Calculated properties

KBa4Bi3O in #140
functional: GGA-PBE
cell volume per atom: 39.0 A^3/atom
lab value: volume = 37.22 Å³/atom (293 K, diffraction)

Lu2YBi3 in #193
functional: r2SCAN meta-GGA
cell volume per atom: 31.1 A^3/atom

KBaNbTcO6 in #216
functional: r2SCAN meta-GGA
cell volume per atom: 12.9 A^3/atom

SrGa2Se4 in #66
functional: HSE06, on the structure from HSEsol, of the electrons alone, at long wavelengths
n_HSE06: 2.380
optical birefringence from the HSE06 hybrid functional: 0.284

(H3O)AlF4 in #4
functional: HSE06 hybrid DFT
calculated VBM–CBM gap: 9.49 eV

ZnBeS2 in I-42d, gap: HSE06, wavelength: 589, thickness: 500
functional: r2SCAN with independent particles and HSE06's gap, at 589 nm
n(589 nm): 2.34
birefringence Δn at 589 nm: 0.031

HfFe2Ge2 in #57
functional: r2SCAN meta-GGA
formation enthalpy: -0.28 eV atom⁻¹

Rb2KYBr6 in #14
functional: r2SCAN+rVV10
formation enthalpy: -2.09 eV atom⁻¹

BaSiF6 in #166
functional: GGA-PBE
calculated smallest direct band-gap energy E_g,dir: 7.46 eV

AgAl3Te5 in #4
functional: r2SCAN meta-GGA
ρ: 4.83 g/cc
decomposition energy (negative if stable): 4 meV/atom
cohesive energy (E_coh): 3.28 eV atom⁻¹

LiRuGe in #129
functional: r2SCAN meta-GGA
ρ: 6.05 g/cc
decomposition energy (negative if stable): 69 meV/atom
cohesive energy (E_coh): 4.17 eV atom⁻¹
N(E_F): 0.48 per eV per atom

Rb2CoO3 in #12
functional: r2SCAN+U
highest magnetic moment on any atom: 2.84 μ_B
magnetic polarization J: 0.00 T
magnetic energy difference ΔE = E_other − E_FM (lowest-energy other order): -309 meV per magnetic atom

Ac2CuTcO6 in P21/c
functional: r2SCAN meta-GGA
energy by which the lowest altermagnetic ordering is favored over its best non-AM competitor: 0.6 meV per magnetic atom
average altermagnetic spin splitting: 0.016 eV
maximum altermagnetic spin splitting: 0.09 eV

Li7Mn5As6 in #21
functional: r2SCAN meta-GGA
ρ: 3.92 g/cc
cohesive energy (E_coh): 3.16 eV atom⁻¹
N(E_F): 0.208 per eV per atom

BaNiN in #63
functional: r2SCAN meta-GGA
cell volume per atom: 20.8 A^3/atom
lab value: BaNiN (Pnma): volume = 19.89 Å³/atom (diffraction)

K2LiCrF6 in #123
functional: r2SCAN+U
formation enthalpy: -3.12 eV atom⁻¹